Calculated properties

Sb2TiGaO6 (I4/m, #87), P = 12 GPa
functional: PET-MAD-S 1.6 (machine-learned potential)
atomic volume: 10.9 A^3/atom

IrO2 (P42/mnm), +1.5% biaxial strain in the (110) plane
functional: PBE
lattice strain perpendicular to the (110) planes: -0.757 %

LiF (Fm-3m), at 10 GPa
functional: LDA
remark: doubtful
harmonic average of the effective mass of holes over crystal directions: 2.176 m_e

Ge4SSe3 (Pm, #6), ε = +1% along [001], all other strain components zero
functional: rev-vdW-DF2
E_strain: 0.272 meV atom⁻¹
uniaxial stress (+ tensile, − compressive): 0.498 GPa

ZrNbBa2O6 (P4/mmm, #123), in the unit cell of Pb2NbZrO6
functional: PBE
mean nearest-neighbor separation: 2.224 Å
average distance from the Ba site to its 12 nearest neighbors: 2.925 Å

Al4P3As (I-42m, #121), ε_biax = +1% in the (001) plane
functional: HSE06@PBE
computed smallest valence-to-conduction band gap at the same k-point: 2.109 eV

Ni3Pt5Ge2Si6 (Pm, #6)
functional: vdW-DF
average DOS within approximately ±0.4 eV of the Fermi level: 0.300 states/eV per atom

GaInP2 (P3m1, #156), +1.6% (0001) biaxial strain, out-of-plane dimension fixed
functional: PBE
E_strain: 5.544 meV atom⁻¹
⟨σ∥⟩ (tension positive): 2.358 GPa

In2Sc3N5 (C2/m, #12)
functional: PET-OMAD-S (machine-learned potential)
atomic volume: 11.7 A^3/atom

TiSnPb2O6 (Pmm2, #25)
functional: LDA
harmonic average of the effective mass of holes over crystal directions: 0.536 m_e

Ba2LaTi3O8 (P4/mmm)
functional: MACE-MPA-0 (machine-learned potential)
frequency of the lowest Γ-point optical mode (negative values denote imaginary frequencies): 72.72 cm^-1

In4Ga2NSb5 (P3m1)
functional: r²SCAN
average DOS within approximately ±0.4 eV of the Fermi level: 0.108 states/eV per atom

SnHfZnMgO6 (R3, #146), -1.2% [0001] uniaxial strain
functional: PBEsol
E_strain: 1.105 meV atom⁻¹
uniaxial stress (+ tensile, − compressive): -2.368 GPa

Mg2Ge3O8 (P6_3mc, #186)
functional: PBE
atomic volume: 10.7 A^3/atom

Hg4SSeTe2 (P3m1, #156), +1.6% [0001] uniaxial strain
functional: r²SCAN
E_strain: 1.457 meV atom⁻¹
uniaxial stress (+ tensile, − compressive): 0.946 GPa

SnSi7 (P-4m2, #115)
functional: r²SCAN
elastic stiffness c33: 150.4 GPa
elastic stiffness c44: 71.26 GPa
ν_VRH: 0.220
Vickers hardness (empirical model): 9.106 GPa
aggregate compressional wave velocity VP: 7.463 km/s
aggregate shear-wave velocity VS: 4.471 km/s

Pb6C5Ge (P3m1)
functional: LDA
atomic volume: 18.8 A^3/atom

sodium chloride (NaCl)
functional: PBE
atomic volume: 23.1 A^3/atom
experiment: volume = 22.43 Å³/atom (diffraction)

TiSi3Ge4 (P-43m)
functional: LDA
K0: 77 GPa

PbGe2 (P-6m2)
functional: PBE
average DOS within approximately ±0.4 eV of the Fermi level: 0.231 states/eV per atom

ZnCoO2 (P3m1, #156), ε_biax = +1.5% in the (0001) plane
functional: PBEsol
remark: not the ground state
magnetic moment: 0.76 μB per atom

CuHfN2 (P3m1), -1.5% uniaxial strain along [0001]
functional: rSCAN
average DOS within approximately ±0.2 eV of the Fermi level: 0.819 states/eV per atom
avg. Fermi velocity vF: 2.630 10⁵ m/s

ZrSiC2 (P63mc), -2.25% uniaxial strain along [0001]
functional: r²SCAN
mean lateral strain ε_lat: 0.607 %

TaSi7C4Ge4 (P3m1)
functional: SevenNet-l3i5 (machine-learned potential)
Hill shear modulus: 16.85 GPa
Hill-averaged Young's modulus: 48.22 GPa
elastic stiffness c11: 155.7 GPa
elastic stiffness c12: 83.23 GPa
elastic stiffness c13: 99.73 GPa
elastic stiffness c33: 173.6 GPa

PtSnS4 (C2/m, #12)
functional: PBE+D3(BJ)
me*: 0.41 m_e

indium antimonide (InSb)
functional: PW91
Vickers hardness (empirical model): 3.018 GPa
aggregate compressional wave velocity VP: 3.436 km/s
aggregate shear-wave velocity VS: 1.917 km/s
Debye temperature derived from elastic moduli: 192.2 K
experiment: Knoop hardness = 2.2 GPa, longitudinal speed of sound = 3.4 km/s, transverse speed of sound = 1.91 km/s (293 K), Debye temperature = 202 K

ZnCd3Te4 (Cm, #8), ε_biax = +1.5% in the (001) plane
functional: PBEsol
harmonic average of the effective mass of holes over crystal directions: 0.189 m_e
E_strain: 2.376 meV atom⁻¹
⟨σ∥⟩ (tension positive): 0.848 GPa

PdHfSi (Pnma, #62)
functional: PET-MAD-S 1.6+D3(BJ) (machine-learned potential)
frequency of the lowest Γ-point optical mode (negative values denote imaginary frequencies): 108.8 cm^-1

GaAlBN3 (P3m1)
functional: PBEsol
cell length a: 2.964 Å
c-axis length: 7.303 Å
theoretical density: 4.470 g/cm³
mean nearest-neighbor separation: 1.733 Å
minimum distance from N to its nearest neighbors: 1.513 Å
distance from N to its farthest first-shell neighbor: 1.933 Å

CuAg2Co3 (P3m1, #156)
functional: EAM (force field)
remark: without LO-TO splitting
highest phonon wavenumber at q = 0 (without LO–TO splitting): 298 cm^-1

LaAlTa2O8 (P2)
functional: r²SCAN
remark: doubtful: it includes the strain energy of another functional's geometry
heat of formation: -3.26 eV/atom

alpha-cadmium indium selenide, ε_biax = +1% in the (001) plane
functional: PBEsol
atomic volume: 28.5 A^3/atom